CoNi2 (space group R-3m)
functional: r2SCAN
magnetic moment: 1.11 μB/atom

Cu24Al7Sn (space group No. 44)
functional: r2SCAN
density: 7.73 g/cm³
energy above competing phases: 13 meV/atom
cohesive energy: 3.97 eV/atom
states at Fermi level: 0.30 per eV per atom

Ba2AlSbS5 (space group No. 62)
functional: HSEsol
computed band gap: 3.17 eV
measured: band gap = 2.57 eV (powder, 295 K, diffuse reflectance)

Sc2Mg2Zr4Nb2Al9 (space group No. 187)
functional: r2SCAN
bulk modulus: 109 GPa

In3SbSe3 (space group No. 62), (100) surface plane
functional: r2SCAN+rVV10
surface energy: 0.64 J/m2

KScSe2 (space group No. 194)
functional: HSE06
volume: 26.2 Å³/atom

CuCo2O3(OH) (space group No. 11)
functional: r2SCAN
volume: 8.8 Å³/atom

ScGe3Nb10S20 (space group C2/m)
functional: r2SCAN
magnetic moment: 0.00 μB/atom

CrRu15GaGe15 (space group R3)
functional: r2SCANh
magnetic moment: 0.00 μB/atom

AgAu2TaTe4 (space group No. 112)
functional: r2SCAN+rVV10
formation energy: -0.20 eV/atom

LaGaSiO (space group R3m)
functional: r2SCAN+rVV10
formation energy: -1.66 eV/atom

Y2Fe9Al8 (space group No. 166)
functional: r2SCAN
volume: 14.5 Å³/atom

NdInO3 (space group Pnma)
functional: HSE06
remark: without spin-orbit coupling
least vertical distance from the electrons' band to the next, near its edge, in HSE06, up to 5 eV: 2.24 eV

germanium monoarsenide (space group No. 12)
functional: r2SCAN
shear modulus: 17 GPa
Young's modulus: 41 GPa

Ni4Pt5 (space group No. 12), (001) surface plane
functional: r2SCAN
surface energy: 2.13 J/m2

Sc2Rh3Pb2 (space group No. 123)
functional: r2SCAN
density: 9.75 g/cm³
cohesive energy: 4.93 eV/atom
states at Fermi level: 0.329 per eV per atom

NiIrGe2 (space group No. 31), (111) surface plane, non-spin-polarized
functional: r2SCAN+rVV10
surface energy: 1.99 J/m2

Pt2Hf8N7 (space group No. 166)
functional: r2SCAN
bulk modulus: 242 GPa

nickel trialuminide (space group No. 63)
functional: r2SCAN
magnetic moment: 0.00 μB/atom

Ag15InAl16Te8S24 (space group No. 1)
functional: HSEsol
formation energy: -0.76 eV/atom

Na3IrAu2Sn3 (space group No. 189), (21-30) surface plane
functional: r2SCAN
surface energy: 0.65 J/m2

Ni16Ag3Sn3As7 (space group No. 160)
functional: r2SCAN
magnetic moment: 0.00 μB/atom

Cd2Ta2O7 (space group Fd-3m), (100) surface
functional: r2SCAN+U
remark: may be polar
surface energy: 1.54 J/m2

GaTaW11Se6S18 (space group P63/mcm)
functional: r2SCAN+rVV10
volume: 20.1 Å³/atom

BaCrP (space group P4/nmm)
functional: r2SCAN+rVV10
computed band gap: 0.00 eV

TlCrGeSeS3 (space group P21/m)
functional: r2SCAN
formation energy: -0.60 eV/atom

Zr5Bi3 (space group No. 193), (10-12) surface plane
functional: r2SCAN+rVV10
work function: 3.86 eV

Ru3Ga2Sb5 (space group No. 217)
functional: r2SCAN+rVV10
bulk modulus: 137 GPa

CsIn2SbSe2 (space group No. 115), (113) surface plane
functional: r2SCAN+rVV10
surface energy: 0.42 J/m2

calcium metaniobate (space group No. 14)
functional: HSE06
computed least direct gap: 4.76 eV
computed band gap with spin-orbit coupling: 4.74 eV

Ga2P2HCl (space group No. 31)
functional: r2SCAN+rVV10
volume: 19.7 Å³/atom

Pr2SeS2 (space group No. 62)
functional: the study of doping limits (r2SCAN, against HSE06's band edges)
n-type doping limit below the conduction-band bottom: -1.63 eV
p-type doping limit above the valence-band top: 0.06 eV